{"compound": "Mg4AlNbO8", "space_group": "F-43m", "method": "PET-MAD-S 1.6 (machine-learned potential)", "atomic volume [A^3/atom]": 10.4}
{"compound": "Pb3ZnSTe3", "space_group": "Amm2", "method": "HSE", "atomic volume [A^3/atom]": 32.4}
{"compound": "HfGeSe", "space_group": "P4/nmm", "method": "r²SCAN+rVV10", "atomic volume [A^3/atom]": 18.6, "expt.": "volume = 18.61 Å³/atom (diffraction)"}
{"compound": "In4BPAs4", "space_group": "Imm2", "method": "HISS", "atomic volume [A^3/atom]": 24.1}
{"compound": "MgHgO2", "space_group": "R-3m", "method": "HSE", "atomic volume [A^3/atom]": 13.5}
{"compound": "Ti4InMgC2", "space_group": "P-6m2", "method": "SCAN", "atomic volume [A^3/atom]": 15.1}
{"compound": "PtAu5", "space_group": "Cmmm", "system": "(100) biaxial strain, ε = -2.4%", "method": "rMS-RPBEl", "atomic volume [A^3/atom]": 16.5}
{"compound": "RbNa2P", "space_group": "R-3m", "method": "r²SCAN", "atomic volume [A^3/atom]": 29.3}
{"compound": "PdAl4Si", "space_group": "P4/mmm", "method": "AM05", "atomic volume [A^3/atom]": 17.3}
{"compound": "CsRb3AuICl2", "space_group": "Pm", "method": "r²SCAN", "atomic volume [A^3/atom]": 43.0}
{"compound": "GaGeP", "space_group": "P3m1", "method": "BLYP", "atomic volume [A^3/atom]": 23.3}
{"compound": "Ti3Au", "space_group": "P4/mmm", "method": "GGA-PBEsol", "atomic volume [A^3/atom]": 16.5, "expt.": "Ti3Au (Pm-3m): volume = 17.83 Å³/atom (diffraction)"}
{"compound": "Ti3GaB", "space_group": "Pm-3m", "method": "HSE", "atomic volume [A^3/atom]": 15.0}
{"compound": "Sc2Se2Te", "space_group": "Immm", "method": "PET-OMAD-S (machine-learned potential)", "atomic volume [A^3/atom]": 25.7}
{"compound": "HfNiBi", "space_group": "F-43m", "system": "(110) biaxial strain, ε = -1.5%", "method": "mBEEF", "atomic volume [A^3/atom]": 19.2}
{"compound": "MgRhPdGa", "space_group": "F-43m", "method": "r²SCAN+SOC", "atomic volume [A^3/atom]": 14.3}